When GeLaNi₂ in R3̄m is calculated with r²SCAN (remark: metallic, and in good metals electrons carry most of the heat), the Wiedemann–Franz electronic thermal conductivity at 300 K is 39 W m⁻¹ K⁻¹, the bulk modulus divided by modulus of rigidity is 3.71, the longitudinal sound velocity v_L is 4.27 km/s, the v_t is 1.90 km/s, the average sound speed v_avg is 2.15 km/s, the Θ_D is 244 K and the minimum lattice thermal conductivity is 0.65 W m⁻¹ K⁻¹.
When Al₂Ti in Cmmm is calculated with r²SCAN (remark: metallic, and in good metals electrons carry most of the heat), the Wiedemann–Franz electronic thermal conductivity at 300 K is 45 W m⁻¹ K⁻¹, the bulk modulus divided by modulus of rigidity is 1.31, the longitudinal sound velocity v_L is 8.13 km/s, the v_t is 5.00 km/s, the average sound speed v_avg is 5.52 km/s, the Θ_D is 656 K and the minimum lattice thermal conductivity is 1.6 W m⁻¹ K⁻¹.
We ran r²SCAN on AsGeRh₂ in Pmc2₁ (remark: metallic, and in good metals electrons carry most of the heat) and found that its Wiedemann–Franz electronic thermal conductivity at 300 K is 32 W m⁻¹ K⁻¹, its bulk modulus divided by modulus of rigidity is 2.10, its longitudinal sound velocity v_L is 5.52 km/s, its v_t is 2.98 km/s, its average sound speed v_avg is 3.32 km/s, its Θ_D is 398 K and its minimum lattice thermal conductivity is 1.0 W m⁻¹ K⁻¹.
In experiments on HfNbTa (alloy, Im-3m), the Debye temperature is 189 K (calorimetric, relaxation calorimetry). We ran r²SCAN on HfNbTa in I4mm (remark: metallic, and in good metals electrons carry most of the heat) and found that its Wiedemann–Franz electronic thermal conductivity at 300 K is 17 W m⁻¹ K⁻¹, its bulk modulus divided by modulus of rigidity is 3.05, its longitudinal sound velocity v_L is 4.02 km/s, its v_t is 1.92 km/s, its average sound speed v_avg is 2.16 km/s, its Θ_D is 239 K and its minimum lattice thermal conductivity is 0.60 W m⁻¹ K⁻¹.
We ran r²SCAN on AlSc₂Zn₅ in Amm2 (remark: metallic, and in good metals electrons carry most of the heat) and found that its Wiedemann–Franz electronic thermal conductivity at 300 K is 34 W m⁻¹ K⁻¹, its bulk modulus divided by modulus of rigidity is 3.19, its longitudinal sound velocity v_L is 4.66 km/s, its v_t is 2.19 km/s, its average sound speed v_avg is 2.46 km/s, its Θ_D is 290 K and its minimum lattice thermal conductivity is 0.78 W m⁻¹ K⁻¹.
We ran r²SCAN on AlNi₄Zr₅ in P4/m (remark: metallic, and in good metals electrons carry most of the heat) and found that its Wiedemann–Franz electronic thermal conductivity at 300 K is 9.5 W m⁻¹ K⁻¹, its bulk modulus divided by modulus of rigidity is 3.12, its longitudinal sound velocity v_L is 5.35 km/s, its v_t is 2.53 km/s, its average sound speed v_avg is 2.85 km/s, its Θ_D is 330 K and its minimum lattice thermal conductivity is 0.88 W m⁻¹ K⁻¹.
When As₂Ba₃Cr₂O₅Sc₂ in I4/mmm is calculated with r²SCAN (remark: metallic, and in good metals electrons carry most of the heat), the Wiedemann–Franz estimate of the electron thermal conductivity in PBEsol at 300 K is 2.6 W m⁻¹ K⁻¹, the bulk modulus divided by modulus of rigidity is 1.85, the longitudinal sound velocity v_L is 5.16 km/s, the v_t is 2.89 km/s, the average sound speed v_avg is 3.22 km/s, the Θ_D is 366 K and the minimum lattice thermal conductivity is 0.89 W m⁻¹ K⁻¹.
We ran r²SCAN on B₂Nb₂Ti in P4/mbm (remark: metallic, and in good metals electrons carry most of the heat) and found that its Wiedemann–Franz electronic thermal conductivity at 300 K is 33 W m⁻¹ K⁻¹, its bulk modulus divided by modulus of rigidity is 1.43, its longitudinal sound velocity v_L is 7.98 km/s, its v_t is 4.80 km/s, its average sound speed v_avg is 5.31 km/s, its Θ_D is 685 K and its minimum lattice thermal conductivity is 1.8 W m⁻¹ K⁻¹.
When HfSc₂Se₄ in Cmmm is calculated with r²SCAN (remark: metallic, and in good metals electrons carry most of the heat), the Wiedemann–Franz electronic thermal conductivity at 300 K is 12 W m⁻¹ K⁻¹, the bulk modulus divided by modulus of rigidity is 1.48, the longitudinal sound velocity v_L is 4.55 km/s, the v_t is 2.71 km/s, the average sound speed v_avg is 3.00 km/s, the Θ_D is 317 K and the minimum lattice thermal conductivity is 0.70 W m⁻¹ K⁻¹.
We ran r²SCAN on LaIr2GeSi in I4mm (remark: metallic, and in good metals electrons carry most of the heat) and found that its Wiedemann–Franz electronic thermal conductivity at 300 K is 43 W m⁻¹ K⁻¹, its bulk modulus divided by modulus of rigidity is 1.51, its longitudinal sound velocity v_L is 4.96 km/s, its v_t is 2.94 km/s, its average sound speed v_avg is 3.25 km/s, its Θ_D is 369 K and its minimum lattice thermal conductivity is 0.87 W m⁻¹ K⁻¹.
When Cu₃Sn in I4/mmm is calculated with r²SCAN (remark: metallic, and in good metals electrons carry most of the heat), the Wiedemann–Franz electronic thermal conductivity at 300 K is 130 W m⁻¹ K⁻¹, the bulk modulus divided by modulus of rigidity is 2.99, the longitudinal sound velocity v_L is 4.47 km/s, the v_t is 2.15 km/s, the average sound speed v_avg is 2.41 km/s, the Θ_D is 298 K and the minimum lattice thermal conductivity is 0.84 W m⁻¹ K⁻¹.
We ran r²SCAN on Ca₂O₃Sc in Immm (remark: metallic, and in good metals electrons carry most of the heat) and found that its Wiedemann–Franz electronic thermal conductivity at 300 K is 31 W m⁻¹ K⁻¹, its bulk modulus divided by modulus of rigidity is 1.44, its longitudinal sound velocity v_L is 8.37 km/s, its v_t is 5.03 km/s, its average sound speed v_avg is 5.56 km/s, its Θ_D is 711 K and its minimum lattice thermal conductivity is 1.9 W m⁻¹ K⁻¹.
When MoRh₆Ta in P6̄m2 is calculated with r²SCAN (remark: metallic, and in good metals electrons carry most of the heat), the Wiedemann–Franz electronic thermal conductivity at 300 K is 50 W m⁻¹ K⁻¹, the bulk modulus divided by modulus of rigidity is 2.00, the longitudinal sound velocity v_L is 6.10 km/s, the v_t is 3.34 km/s, the average sound speed v_avg is 3.72 km/s, the Θ_D is 458 K and the minimum lattice thermal conductivity is 1.2 W m⁻¹ K⁻¹.
We ran r²SCAN on Au₃MgPd₄ in I4/mmm (remark: metallic, and in good metals electrons carry most of the heat) and found that its Wiedemann–Franz electronic thermal conductivity at 300 K is 180 W m⁻¹ K⁻¹, its bulk modulus divided by modulus of rigidity is 3.34, its longitudinal sound velocity v_L is 3.99 km/s, its v_t is 1.85 km/s, its average sound speed v_avg is 2.08 km/s, its Θ_D is 246 K and its minimum lattice thermal conductivity is 0.68 W m⁻¹ K⁻¹.
We ran r²SCAN on MgTiZr₂ in P4/mmm (remark: metallic, and in good metals electrons carry most of the heat) and found that its Wiedemann–Franz electronic thermal conductivity at 300 K is 15 W m⁻¹ K⁻¹, its bulk modulus divided by modulus of rigidity is 1.90, its longitudinal sound velocity v_L is 5.14 km/s, its v_t is 2.86 km/s, its average sound speed v_avg is 3.19 km/s, its Θ_D is 340 K and its minimum lattice thermal conductivity is 0.78 W m⁻¹ K⁻¹.
We ran r²SCAN on La2PdCu3 in Fmmm (remark: metallic, and in good metals electrons carry most of the heat) and found that its Wiedemann–Franz electronic thermal conductivity at 300 K is 20 W m⁻¹ K⁻¹, its bulk modulus divided by modulus of rigidity is 5.19, its longitudinal sound velocity v_L is 3.59 km/s, its v_t is 1.41 km/s, its average sound speed v_avg is 1.59 km/s, its Θ_D is 172 K and its minimum lattice thermal conductivity is 0.47 W m⁻¹ K⁻¹.
When HfSc₂Zn in P4/mmm is calculated with r²SCAN (remark: metallic, and in good metals electrons carry most of the heat), the Wiedemann–Franz electronic thermal conductivity at 300 K is 8.7 W m⁻¹ K⁻¹, the bulk modulus divided by modulus of rigidity is 1.65, the longitudinal sound velocity v_L is 4.68 km/s, the v_t is 2.71 km/s, the average sound speed v_avg is 3.01 km/s, the Θ_D is 325 K and the minimum lattice thermal conductivity is 0.74 W m⁻¹ K⁻¹.
When AlCaIr₂Nb in I4̄m2 is calculated with r²SCAN (remark: metallic, and in good metals electrons carry most of the heat), the Wiedemann–Franz electronic thermal conductivity at 300 K is 14 W m⁻¹ K⁻¹, the bulk modulus divided by modulus of rigidity is 4.03, the longitudinal sound velocity v_L is 4.54 km/s, the v_t is 1.96 km/s, the average sound speed v_avg is 2.21 km/s, the Θ_D is 246 K and the minimum lattice thermal conductivity is 0.65 W m⁻¹ K⁻¹.
When AgHoPb in P6₃mc is calculated with r²SCAN (remark: metallic, and in good metals electrons carry most of the heat), the Wiedemann–Franz electronic thermal conductivity at 300 K is 21 W m⁻¹ K⁻¹, the bulk modulus divided by modulus of rigidity is 1.90, the longitudinal sound velocity v_L is 3.36 km/s, the v_t is 1.87 km/s, the average sound speed v_avg is 2.08 km/s, the Θ_D is 214 K and the minimum lattice thermal conductivity is 0.47 W m⁻¹ K⁻¹.
We ran r²SCAN on Al₂La₂NiPd₃ in P3m1 (remark: metallic, and in good metals electrons carry most of the heat) and found that its Wiedemann–Franz electronic thermal conductivity at 300 K is 34 W m⁻¹ K⁻¹, its bulk modulus divided by modulus of rigidity is 2.73, its longitudinal sound velocity v_L is 4.25 km/s, its v_t is 2.11 km/s, its average sound speed v_avg is 2.37 km/s, its Θ_D is 258 K and its minimum lattice thermal conductivity is 0.63 W m⁻¹ K⁻¹.
We ran r²SCAN on Cu₆GaZn in P6̄m2 (remark: metallic, and in good metals electrons carry most of the heat) and found that its Wiedemann–Franz electronic thermal conductivity at 300 K is 160 W m⁻¹ K⁻¹, its bulk modulus divided by modulus of rigidity is 2.94, its longitudinal sound velocity v_L is 4.94 km/s, its v_t is 2.39 km/s, its average sound speed v_avg is 2.69 km/s, its Θ_D is 349 K and its minimum lattice thermal conductivity is 1.0 W m⁻¹ K⁻¹.
We ran r²SCAN on Al₂Ni₆Y₃ in Im3̄m (remark: metallic, and in good metals electrons carry most of the heat) and found that its Wiedemann–Franz electronic thermal conductivity at 300 K is 12 W m⁻¹ K⁻¹, its bulk modulus divided by modulus of rigidity is 1.94, its longitudinal sound velocity v_L is 5.39 km/s, its v_t is 2.98 km/s, its average sound speed v_avg is 3.32 km/s, its Θ_D is 393 K and its minimum lattice thermal conductivity is 1.0 W m⁻¹ K⁻¹.
When PdRhY₂ in P4/mmm is calculated with r²SCAN (remark: metallic, and in good metals electrons carry most of the heat), the Wiedemann–Franz electronic thermal conductivity at 300 K is 68 W m⁻¹ K⁻¹, the bulk modulus divided by modulus of rigidity is 4.22, the longitudinal sound velocity v_L is 4.23 km/s, the v_t is 1.80 km/s, the average sound speed v_avg is 2.03 km/s, the Θ_D is 220 K and the minimum lattice thermal conductivity is 0.58 W m⁻¹ K⁻¹.
We ran r²SCAN on Sc4Zn3Ga in R-3m (remark: metallic, and in good metals electrons carry most of the heat) and found that its Wiedemann–Franz electronic thermal conductivity at 300 K is 28 W m⁻¹ K⁻¹, its bulk modulus divided by modulus of rigidity is 1.62, its longitudinal sound velocity v_L is 5.52 km/s, its v_t is 3.21 km/s, its average sound speed v_avg is 3.56 km/s, its Θ_D is 401 K and its minimum lattice thermal conductivity is 0.95 W m⁻¹ K⁻¹.